First-principles data

r²SCAN + SOC predicts that CdVO₃ (space group Pnma, #62) has a magnetization due to electron spin of 0.17 T. In the lab, it shows a net moment of 0.2 μB/atom (roughly, at 2 K, by SQUID magnetometry, on a polycrystal).

r²SCAN + SOC predicts that L12 Fe3Ga (space group Pm-3m) has a magnetization due to electron spin of 1.75 T.

r²SCAN + SOC predicts that Zr₆Co₂₃ (space group Fm3̄m, #225) has a magnetization due to electron spin of 1.02 T.

r²SCAN + SOC predicts that VMnRu₂ (space group Fm3̄m, #225) has a magnetization due to electron spin of 0.89 T.

r²SCAN + SOC gives ScFe₆Ga₆ (space group Immm, #71) a magnetization due to electron spin of 0.84 T.

r²SCAN + SOC predicts that Fe15Rh (space group Pm-3m) has a magnetization due to electron spin of 2.49 T.

r²SCAN + SOC gives Rb2LiGdF6 (space group Fm-3m) a magnetization due to electron spin of 0.51 T.

r²SCAN + SOC predicts that Ac₂MgRuO₆ (space group Fm3̄m, #225) has a magnetization due to electron spin of 0.18 T.